Calculated properties

Formula & Space group & Theory & Remark & Result & experiment \\
\hline
Al3As2In5Sb6 & Pm, no. 6 & PET-OMat-S (machine-learned potential) & - & modulus of rigidity (Hill average) 22.81 GPa; modulus of elasticity (Hill average) 58.18 GPa; Voigt-Reuss-Hill Poisson ratio ν_VRH 0.275; empirical-model Hv 3.444 GPa; longitudinal wave speed cL in a polycrystal 3.853 km s⁻¹; transverse elastic wave velocity in the polycrystal 2.146 km s⁻¹ & - \\
CsLaSi4 & C2221, no. 20 & PET-MAD-S 1.6 (machine-learned potential) & - & modulus of rigidity (Hill average) 20.80 GPa; modulus of elasticity (Hill average) 55.36 GPa; Voigt-Reuss-Hill Poisson ratio ν_VRH 0.331 & - \\
ordered RuTe1.25Se0.75 & R3, no. 146 & PET-OMat-S (machine-learned potential) & - & modulus of rigidity (Hill average) 74.25 GPa; modulus of elasticity (Hill average) 184.9 GPa; max. Γ phonon freq. (computed cell) 248.3 cm^-1; ΔE_mix vs. Pa-3 RuTe2 and Pa-3 RuSe2 21.23 meV per atom; Voigt-Reuss-Hill Poisson ratio ν_VRH 0.245; longitudinal wave speed cL in a polycrystal 5.081 km s⁻¹ & - \\
Be2Zn4S3Se3 & Cm & PET-OMat-S (machine-learned potential) & - & modulus of rigidity (Hill average) 35.64 GPa; modulus of elasticity (Hill average) 90.83 GPa; Voigt-Reuss-Hill Poisson ratio ν_VRH 0.274; longitudinal wave speed cL in a polycrystal 5.166 km s⁻¹; transverse elastic wave velocity in the polycrystal 2.881 km s⁻¹; θD from the mean sound velocity 353.4 K & - \\
Si2GeC & P-4m2 & PET-OMAD-S (machine-learned potential) & - & modulus of rigidity (Hill average) 63.95 GPa; modulus of elasticity (Hill average) 163.5 GPa; Voigt-Reuss-Hill Poisson ratio ν_VRH 0.278; longitudinal wave speed cL in a polycrystal 7.304 km s⁻¹; transverse elastic wave velocity in the polycrystal 4.048 km s⁻¹; θD from the mean sound velocity 544.6 K & - \\
Na2TaNbO6 & P4/m & PBE & - & modulus of rigidity (Hill average) 111.2 GPa; modulus of elasticity (Hill average) 264.4 GPa; max. Γ phonon freq. (computed cell) 874.5 cm^-1 & - \\
ordered Mg0.75Zn0.25O & P-43m, no. 215 & PBEsol & - & modulus of rigidity (Hill average) 44.07 GPa; modulus of elasticity (Hill average) 118.3 GPa; ΔE_mix vs. F-43m ZnO and F-43m MgO -9.494 meV per atom & - \\
HfMo3WZr & R3m, no. 160 & SevenNet-0 (machine-learned potential) & - & modulus of rigidity (Hill average) 38.09 GPa; modulus of elasticity (Hill average) 107.5 GPa; max. Γ phonon freq. (computed cell) 225.2 cm^-1; ΔE_mix vs. F-43m HfZrW4 and F-43m HfZrMo4 -1.044 meV per atom; Voigt-Reuss-Hill Poisson ratio ν_VRH 0.410; longitudinal wave speed cL in a polycrystal 4.742 km s⁻¹ & - \\
Al2N7Sc4Y & Cm, no. 8 & SevenNet-0 (machine-learned potential) & - & modulus of rigidity (Hill average) 106.5 GPa; modulus of elasticity (Hill average) 269.8 GPa; max. Γ phonon freq. (computed cell) 708.6 cm^-1; Voigt-Reuss-Hill Poisson ratio ν_VRH 0.267; longitudinal wave speed cL in a polycrystal 8.685 km s⁻¹; transverse elastic wave velocity in the polycrystal 4.901 km s⁻¹ & - \\
ordered Ta0.5Nb0.5Te4 & P422, no. 89 & r2SCAN & - & modulus of rigidity (Hill average) 24.23 GPa; modulus of elasticity (Hill average) 60.11 GPa; max. Γ phonon freq. (computed cell) 216.3 cm^-1; ΔE_mix vs. P4/mcc NbTe4 and P4/mcc TaTe4 -0.761 meV per atom; Voigt-Reuss-Hill Poisson ratio ν_VRH 0.240; longitudinal wave speed cL in a polycrystal 3.147 km s⁻¹ & - \\
ordered In0.5Ga0.5Sb & Pmn21, no. 31 & PBE & doubtful & modulus of rigidity (Hill average) 21.28 GPa; modulus of elasticity (Hill average) 54.27 GPa; Voigt-Reuss-Hill Poisson ratio ν_VRH 0.275; empirical-model Hv 3.213 GPa; longitudinal wave speed cL in a polycrystal 3.578 km s⁻¹; transverse elastic wave velocity in the polycrystal 1.993 km s⁻¹ & - \\
InGaAlAs3 & Imm2 & PET-MAD-S 1.6 (machine-learned potential) & - & modulus of rigidity (Hill average) 34.68 GPa; modulus of elasticity (Hill average) 87.93 GPa & - \\
BaSrSnTiO6 & Pmm2 & SevenNet-l3i5 (machine-learned potential) & - & modulus of rigidity (Hill average) 81.61 GPa; modulus of elasticity (Hill average) 203.2 GPa; max. Γ phonon freq. (computed cell) 729.1 cm^-1; Voigt-Reuss-Hill Poisson ratio ν_VRH 0.245; longitudinal wave speed cL in a polycrystal 6.379 km s⁻¹; transverse elastic wave velocity in the polycrystal 3.706 km s⁻¹ & - \\
Ca2MnO8Ti2 & C2/m, no. 12 & PET-OMat-S+D3(BJ) (machine-learned potential) & - & modulus of rigidity (Hill average) 52.83 GPa; modulus of elasticity (Hill average) 139.5 GPa; max. Γ phonon freq. (computed cell) 669.1 cm^-1; ΔE_mix vs. C2/m Ca2Mn3O8 and C2/m Ca2Ti3O8 -4.492 meV per atom; Voigt-Reuss-Hill Poisson ratio ν_VRH 0.320; longitudinal wave speed cL in a polycrystal 7.263 km s⁻¹ & - \\
Mg2TiGeO6 & R3 & rigid-ion Morse (force field) & - & modulus of rigidity (Hill average) 84.57 GPa; modulus of elasticity (Hill average) 218.6 GPa; max. Γ phonon freq. (computed cell) 831.1 cm^-1; ΔE_mix vs. R-3 MgTiO3 and R-3 MgGeO3 3.219 meV per atom; Voigt-Reuss-Hill Poisson ratio ν_VRH 0.292; longitudinal wave speed cL in a polycrystal 8.189 km s⁻¹ & - \\
S8Sn3Zr & P2/m, no. 10 & PET-OMat-S+D3(BJ) (machine-learned potential) & - & modulus of rigidity (Hill average) 22.63 GPa; modulus of elasticity (Hill average) 56.77 GPa; Voigt-Reuss-Hill Poisson ratio ν_VRH 0.255 & - \\
SeTe & C2, no. 5 & LDA & - & modulus of rigidity (Hill average) 23.68 GPa; modulus of elasticity (Hill average) 59.05 GPa; enthalpy of mixing ΔH_mix with respect to pure P3121 tellurium and P3121 selenium 1.404 meV per atom; Voigt-Reuss-Hill Poisson ratio ν_VRH 0.247; longitudinal wave speed cL in a polycrystal 3.361 km s⁻¹; transverse elastic wave velocity in the polycrystal 1.949 km s⁻¹ & - \\
AsBInP & P3m1, no. 156 & PET-MAD-S 1.6 (machine-learned potential) & - & modulus of rigidity (Hill average) 47.94 GPa; modulus of elasticity (Hill average) 120.7 GPa; elastic stiffness constant C11 137.4 GPa; elastic stiffness constant C12 47.49 GPa; elastic stiffness constant C13 41.58 GPa; elastic stiffness constant C33 231.4 GPa & - \\
Ge5Si9 & Imm2, no. 44 & SevenNet-l3i5 (machine-learned potential) & - & modulus of rigidity (Hill average) 41.14 GPa; modulus of elasticity (Hill average) 105.8 GPa & - \\
GaP (gallium phosphide) & - & GFN1-xTB (tight binding) & - & modulus of rigidity (Hill average) 37.06 GPa; modulus of elasticity (Hill average) 94.37 GPa; elastic stiffness constant C11 104.4 GPa; elastic stiffness constant C12 51.82 GPa; elastic stiffness constant C44 46.64 GPa; Voigt-Reuss-Hill Poisson ratio ν_VRH 0.273 & shear modulus 55.3 GPa (isotropic average of measured elastic constants), Young's modulus 142 GPa, C11 141.2 GPa (zincblende, single crystal, 300 K, n-type, 1-8e16 cm-3), C12 62.53 GPa (single crystal, 300 K), C44 70.5 GPa (cubic, single crystal), Poisson's ratio 0.31 (single crystal) \\
Ni2PdPtRu2Si3 & Amm2, no. 38 & MACE-MPA-0 (machine-learned potential) & - & modulus of rigidity (Hill average) 73.48 GPa; modulus of elasticity (Hill average) 196.7 GPa; max. Γ phonon freq. (computed cell) 366.0 cm^-1; ΔE_mix vs. Amm2 PtPd3Ni2Si3 and Amm2 PtRu3Ni2Si3 8.308 meV per atom; Voigt-Reuss-Hill Poisson ratio ν_VRH 0.338; longitudinal wave speed cL in a polycrystal 5.462 km s⁻¹ & - \\
AlO6Sc2Y & R3, no. 146 & LDA & - & modulus of rigidity (Hill average) 83.32 GPa; modulus of elasticity (Hill average) 218.9 GPa; elastic stiffness constant C11 338.6 GPa; elastic stiffness constant C12 170.0 GPa; elastic stiffness constant C13 126.1 GPa; elastic stiffness constant C33 264.5 GPa & - \\
In3O6Sc & R3, no. 146 & PBEsol & - & modulus of rigidity (Hill average) 66.45 GPa; modulus of elasticity (Hill average) 176.5 GPa; elastic stiffness constant C11 287.4 GPa; elastic stiffness constant C12 152.1 GPa & - \\
Ge3Si2Sn & P3m1, no. 156 & PET-MAD-S 1.6 (machine-learned potential) & - & modulus of rigidity (Hill average) 37.06 GPa; modulus of elasticity (Hill average) 93.77 GPa; elastic stiffness constant C11 119.3 GPa; elastic stiffness constant C12 41.80 GPa; elastic stiffness constant C13 35.10 GPa; elastic stiffness constant C33 136.8 GPa & - \\